Simulation summary

triclinic BPSO3 (P1) by MACE-MPA-0 (machine-learned potential) => ΔHf -1.82 eV/atom
tetragonal ordered AlAs0.5P0.5 (P-4m2) by GW (G0W0@PBE) => theoretical E_gap 1.85 eV
niobium iron antimonide half-Heusler, neutral missing Fe atom (v_Fe), 24-atom cell by PBEsol (remark: doubtful: the moment doesn't fit the electron count, so bands are partly filled on this k-mesh) => theoretical widest band gap in the vicinity of the Fermi level 0.480 eV, theoretical ε(lowest unoccupied) − ε(highest occupied) 0.000 eV; vs measured: undoped NbFeSb (F-43m): band gap = 0.51 eV (at an unstated temperature, from high-temperature transport measurements)
triclinic BiSb3Se3Te3 (P1), neutral missing Te atom (v_Te) (site 3 of 3), 30-atom cell by PBE+D3(BJ) => mean outward NN displacement Δr around the defect -0.166 Å, largest host-atom relaxation distance 0.363 Å
2H-zinc selenide, (10-10)-oriented surface, 10.5 Å film by PBE => theoretical minimum direct band gap 1.638 eV; vs measured: bulk ZnSe (wurtzite, P63mc): band gap = 2.8 eV
Li3PSe4 (I-42m) by PBE => cell length a 5.969 Å, length of lattice vector c 10.61 Å
trigonal ordered W0.25Mo0.75N (P-3m1), neutral O interstitial (O_i), 32-atom cell by LDA => largest host-atom relaxation distance 0.743 Å
orthorhombic Hg3CuS4 (Pmm2) by PBE (remark: doubtful: it includes the strain energy of another functional's geometry) => ΔHf -0.10 eV/atom
tetragonal ZnLiPTe4 (I-4) by PBEsol => electron band mass 0.67 m_e
hexagonal hafnium nitride (P6_3/mmc) by PBE (remark: doubtful: it includes the strain energy of another functional's geometry) => ΔHf -1.72 eV/atom; vs measured: HfN (B1, Fm-3m): formation enthalpy = -88.2 kcal/mol (298 K)
NaTaO3 (R3c), (11-20) surface, 8.2 Å film by PBEsol => mean distance to the closest neighbouring atom 1.991 Å, height difference between the highest and lowest nuclei in the film 7.482 Å, separation of the closest pair of atoms 1.802 Å
CuSe2 (Pnnm), (100) surface, 12.7 Å film by revPBE (remark: doubtful: it includes the strain energy of another functional's geometry) => surface formation energy 0.34 J m⁻²
monoclinic In3AsP2 (Cc) by PET-OMat-S (machine-learned potential) => ΔHf -0.23 eV/atom
hexagonal AlCdTi4C2 (P-6m2) by PBEsol => K0 137 GPa
trigonal MoTaCN (P3m1), Bi atom occupying a Ta lattice site (Bi_Ta) (next to 6 C), 1 in 8 by PBE => density of electronic states g(E) within roughly 0.4 eV on either side of the Fermi level 0.323 states/eV per atom
orthorhombic IrTiO4 (Cmmm), neutral missing O atom (v_O) (next to 1 Ir and 2 Ti), 24-atom cell by PBE => density of electronic states g(E) within roughly 0.4 eV on either side of the Fermi level 0.433 states/eV per atom
Ta4MoS10 (Cm), sheet, 2 layers by r²SCAN => density of electronic states g(E) within roughly 0.2 eV on either side of the Fermi level 0.459 states/eV per atom
InSb (Pa-3), (001) surface, 7.9 Å film by PBEsol => surface formation energy 0.34 J m⁻²
α-arsenic triselenide, sheet, 2 layers by r2SCAN+D3(BJ) => VBM depth below vacuum 5.61 eV
InGa5AsP2Sb3 (Cm) by PBE => average volume per atom 26.7 Å^3/atom
cobalt, (111) film, about 14 Å thick by PW91 => total magnetic moment per atom 1.66 μB per atom
TaNbAl6 (C2/m), neutral Al vacancy (next to 8 Al, 2 Nb and 2 Ta), 24-atom cell by AM05 => density of electronic states g(E) within roughly 0.4 eV on either side of the Fermi level 0.359 states/eV per atom
hexagonal tantalum disilicide by PET-OMat-S (machine-learned potential) => ΔHf -0.47 eV/atom; vs measured: formation enthalpy = -116 kJ/mol (298.15 K)
hexagonal WO3 (P6/mmm) by HSEsol => theoretical minimum direct band gap 2.399 eV; vs measured: WO3 (P21/c): smallest direct gap = 3.5 eV (direct optical gap, photoelectrochemical)
In2AlGaZn2O8 (R3m) by PBE => C33 252.9 GPa, C44 61.49 GPa, ω_max(Γ) of the simulation cell 693.7 cm^-1
orthorhombic PdTiSi2 (Pmn2_1) by MACE-MPA-0 (machine-learned potential) => G_Hill 29.81 GPa, polycrystalline Young's modulus (Hill) 83.53 GPa, Voigt-Reuss-Hill Poisson ratio ν_VRH 0.401, longitudinal acoustic velocity (polycrystalline average) 5.424 km s⁻¹, speed of sound (shear waves, polycrystal) 2.203 km s⁻¹, elastic-constant Debye temperature TD 306.5 K
Pb3I5Cl, sheet by PBEsol (remark: doubtful) => electron affinity (EA) 3.86 eV
orthorhombic Ga3AsP2 (Cmc2_1) by B3LYP+D3(BJ)-ATM => theoretical E_gap 2.28 eV
monoclinic GaAl3P2As2 (Pm) by PBEsol => total (electronic + ionic) dielectric constant 11.7
rhombohedral ordered Ga0.5Al0.5Sb (R3m), Zn atom occupying an Al lattice site (Zn_Al), 1 in 7 by PBE => theoretical widest band gap in the vicinity of the Fermi level 0.313 eV, theoretical ε(lowest unoccupied) − ε(highest occupied) 0.000 eV
YIn2AlO6 (R3) by SevenNet-0 (machine-learned potential) => K0 160 GPa
trigonal Al6As5P (P31m), (10-10)-oriented surface, 18.1 Å film by HSE06 => electron affinity (EA) 3.65 eV